| formula | symmetry | case | theory | remark | calculated band-gap energy [eV] | expt. |
|---|---|---|---|---|---|---|
| Sn2OH2 | C2/m | +1.5% biaxial strain in the (010) plane, other dimensions held | LDA | - | 0.00 | - |
| orthorhombic ordered Cd0.8Hg0.2Te | Imm2 | +1% uniaxial strain along [100] | SCAN | - | 0.48 | unstrained Cd0.8Hg0.2Te (alloy, F-43m): band gap = 1.05 eV (300 K, optical transmission) |
| orthorhombic MgBaLi4Si2 | Pmm2 | -3.6% biaxial strain in the (100) plane, other dimensions held | r²SCAN | - | 0.00 | - |
| CrAsS4 | - | 2D sheet, +2.25% biaxial strain in its plane | HSEsol | not the ground state | 1.63 | - |
| tetragonal In2Ba | P4/nmm | -3% uniaxial strain along [110] | HSE06 | - | 0.00 | - |
| monoclinic HfSSe | C2/m | +2.4% shear strain between [010] and [100] | GW (G0W0 from PBE) | - | 1.04 | - |
| half-Heusler titanium cobalt antimonide | F-43m | -1.2% uniaxial strain along [110] | PBE0 | - | 2.11 | - |
| tetragonal NbOCl3 (niobium oxytrichloride) | P-42_1m | +2.4% uniaxial strain along [100] | rev-vdW-DF2 | - | 2.73 | - |
| cubic AgRbCsAsCl6 | F-43m | on the lattice of CsRbAgSbCl6 | HSE06 | - | 2.29 | - |
| monoclinic FeCaSi2O6 | C2/c | - | PBEsol | - | 0.20 | - |
| cubic SnO2 (tin dioxide) | Fd-3m | - | GW (G0W0 from PBE) | - | 4.49 | SnO2 (phase not stated): band gap = 3.6 eV (macroscopic bulk) |
| cubic rubidium selenide | - | +2.4% biaxial strain in the (110) plane, other dimensions held | PBEsol+D3(BJ) | - | 1.61 | - |
| rhombohedral Pb3Ru4Si | R3 | - | LAK | - | 0.00 | - |
| RbLiSO4 | P63 | - | PBEsol+D3 | - | 5.48 | - |
| trigonal ordered SnS0.5Se1.5 | P-3m1 | P-3m1 order with 25% unlike pairs | LDA | - | 0.45 | - |
| Cu2CdSnO4 | P312 | +3% biaxial strain in the (10-10) plane | r²SCAN | - | 0.00 | - |
| tetragonal ordered Ga0.8Al0.2N | I-4m2 | - | HSEsol | - | 3.13 | Ga0.8Al0.2N (alloy, wurtzite, P63mc): band gap = 3.88 eV (film, 295 K, optical transmission) |
| trigonal Ga3PAs2 | P3m1 | - | PBE+D3 | - | 0.53 | - |
| tetragonal NbTiO4 | P-4m2 | - | HSE06 | - | 0.00 | - |
| cubic Sn2CaBaO6 | Fm-3m | - | PBEsol | - | 1.14 | - |
| monoclinic Al2GaInO6 | Cm | -2% biaxial strain in the (010) plane | HSE06 | - | 4.86 | - |
| orthorhombic PbMgS2 | Pmmn | -2% uniaxial strain along [100] | GLLB-SC | - | 1.98 | - |
| trigonal TaScP2 | P-3m1 | +3% biaxial strain in the (0001) plane, other dimensions held | PBE | - | 0.00 | - |
| orthorhombic Ba2SI2 | Ibam | +3% uniaxial strain along [010], other dimensions held | PBE | - | 2.74 | - |